First-principles data

CdBr<sub>3</sub> (C2) / HSE06 / mean atomic volume: 42 A^3/atom
BaIn2P2 (P63/mmc) / r2SCAN / ΔH<sub>f</sub>: -0.8 eV/atom
Sc2Al2GeO8 (C2/m) / LDA (remark: doubtful: it includes the strain energy of another functional's geometry) / ΔH<sub>f</sub>: -3.2 eV/atom
Tl<sub>3</sub>InF<sub>4</sub> (I4mm) / LMBJ / hole eff. mass (directional harmonic avg.): 1.279 mₑ
CaHP (Pnma) / PET-MAD-S 1.6 (machine-learned potential) / Voigt–Reuss–Hill shear modulus: 31.67 GPa / isotropic Young's modulus in the Voigt–Reuss–Hill (VRH) scheme: 77.93 GPa / ν<sub>VRH</sub>: 0.231 / longitudinal sound velocity v<sub>l</sub> (polycrystalline): 6.326 km/s / v<sub>t</sub> (polycrystal): 3.744 km/s / Debye temperature Θ<sub>D</sub> from the average sound velocity: 474.2 K
CaMg3Se4 (Cm), -1.2% uniaxial strain along [010] / r2SCAN / calculated energy gap: 3.2 eV
HfZrGe<sub>2</sub>O<sub>8</sub> (Cm), at 5 GPa / HSE06 / calculated minimum direct band gap: 5.934 eV
LiCaIrH6 (F-43m) / N12 / bulk modulus B: 50 GPa
CsVOBr3Cl (P1), on the lattice of RbVOBr3Cl / rVV10 / lowest zone-center optical phonon frequency (negative if imaginary): 60.01 cm-1
CuGaSeTe (Cc) / HSE06 / calculated energy gap: 1.3 eV [observed: CuGaSeTe (I-42d): band gap = 1.5 eV (film, optical transmittance and reflectance)]
CaRu2GeAs (I4mm), +1% biaxial strain in the (100) plane / PET-OMat-S (machine-learned potential) (remark: without LO-TO splitting) / highest Γ-point phonon frequency: 275 cm-1
Zr<sub>4</sub>Al (I4/m) / HISS / calculated energy gap: 0.0 eV
InSnF<sub>5</sub> (Immm) / HSE06 / calculated energy gap: 3.1 eV
Ba2AgAs (R-3m) / PBEsol / hole eff. mass (directional harmonic avg.): 1.371 mₑ / Voigt–Reuss–Hill shear modulus: 11.74 GPa / isotropic Young's modulus in the Voigt–Reuss–Hill (VRH) scheme: 30.06 GPa / C<sub>11</sub>: 43.18 GPa / C<sub>12</sub>: 14.13 GPa
half-Heusler ZrPtSn / r2SCAN / bulk modulus B: 147 GPa
HfTeS<sub>4</sub> (C2/m) / HSE06+D3 / mean atomic volume: 24 A^3/atom